Simulation summary

* intermetallic YZnAl (P63/mmc): SG4 (remark: doubtful: the average over energy may be far from the value at the Fermi level itself, and can even change the other way) average DOS within approximately ±0.2 eV of the Fermi level 0.609 states/eV per atom
* AgF2H (R-3m), +1% biaxial strain in the (0001) plane: PBEsol cell volume per atom 13.9 Å³ per atom
* strontium platinum silver antimonide Sr2Pt4AgSb3 (P-4m2), -4.5% [001] uniaxial strain: OFR2 (remark: doubtful) strain energy 8.914 meV/atom
* ruthenium cobalt nickel silicide Ru2CoNiSi4 (Cmmm), +1.5% biaxial strain in (010), no Poisson relaxation: r2SCAN average nearest-neighbor distance 2.478 Å, shortest Ni–neighbor distance in the first coordination shell 2.489 Å, longest center-to-vertex distance in the Ni coordination polyhedron 2.496 Å
* intermetallic RuGa2 (Fddd), +0.5% isotropic strain within the (001) plane: HSE06 longest center-to-vertex distance in the Ga coordination polyhedron 2.799 Å, εzz (z normal to the (001) plane) -0.304 %
* gallium telluride Ga2Te3 (I41md): r2SCAN CBM effective mass 0.38 mₑ; vs experiment: Ga2Te3 (α, cubic, F-43m): electron mass 0.39 m_e
* lithium chromium bromide Li2CrBr4 (C2/m), using the Li2CrCl4 cell parameters: HSE06 net magnetic moment μ 0.00 μB/atom
* TaIr2Co (Ama2): r2SCAN ΘD (elastic) 417.5 K
* intermetallic Ir2ZnAl (P4/mmm): PBEsol (remark: doubtful) average DOS within approximately ±0.4 eV of the Fermi level 0.311 states/eV per atom
* Hg2MgTe3 (P-3m1): LAK cell volume per atom 30.1 Å³ per atom
* CuLi2PS4 (I-42m): r2SCAN cell volume per atom 18.2 Å³ per atom
* matlockite-type BrFPb: HSE06 (remark: doubtful: it includes the strain energy of another functional's geometry) E_form -1.74 eV/atom
* Be4Mg3STe6 (R3m): PBEsol E_form -0.57 eV/atom
* Ga3BP4 (Amm2): MACE-MPA-0 (machine-learned potential) ΘD (elastic) 420.1 K
* Ni3Pd (Imm2): PBEsol net magnetic moment μ 0.56 μB/atom; vs experiment: Ni0.75Pd0.25 (alloy, Fm-3m): saturation moment per atom 0.59 μB
* cesium indium iodide Cs2InI5 (P4/mmm): PBEsol (remark: doubtful) orientationally averaged electronic relative permittivity εr,∞ 3.977, direction-averaged n(0) 1.994
* ordered HfSi0.5Ge0.5O4 (Pmma): SevenNet-0 (machine-learned potential) E_form -2.75 eV/atom
* aluminum niobium vanadium oxide Al2NbVO8 (Pmma), +1.2% isotropic strain within the (001) plane: HSE06 cell volume per atom 11.5 Å³ per atom
* vanadium selenide V2Se3 (R-3): PBEsol unit cell dimension a 5.868 Å, lattice parameter c 17.82 Å, mass density 6.353 g/cc, average nearest-neighbor distance 2.468 Å
* GaSn (P-6m2): r2SCAN mass density 6.773 g/cc, average nearest-neighbor distance 2.975 Å, unit cell dimension a 3.287 Å, lattice parameter c 14.81 Å, ⟨dNN⟩ (Ga site, 12-fold coordination) 3.089 Å
* Fe3Al2Si (P-3m1): SevenNet-l3i5 (machine-learned potential) stiffness matrix element C44 96.98 GPa, Poisson's ratio (Hill) 0.292, polycrystalline longitudinal sound velocity 7.846 km/s, S-wave velocity of the polycrystalline material 4.251 km/s, ΘD (elastic) 630.7 K
* fcc H2Np, +2.4% biaxial strain in (001), no Poisson relaxation: PBEsol (remark: not the ground state) average DOS within approximately ±0.2 eV of the Fermi level 1.601 states/eV per atom, mean Fermi speed 1.260 10⁵ m/s, spin polarisation of the electronic states near the Fermi level 77.14 %, largest on-site spin moment 3.013 μ_B, strain energy 6.914 meV/atom, average in-plane stress (tensile positive) 3.652 GPa
* intermetallic Pd3Ni5 (Cmmm): SevenNet-l3i5 (machine-learned potential) E_form 0.03 eV/atom
* ZrTe2 (P63mc), +1.2% uniaxial strain along [11-20]: r2SCAN+rVV10 calculated energy band gap 0.00 eV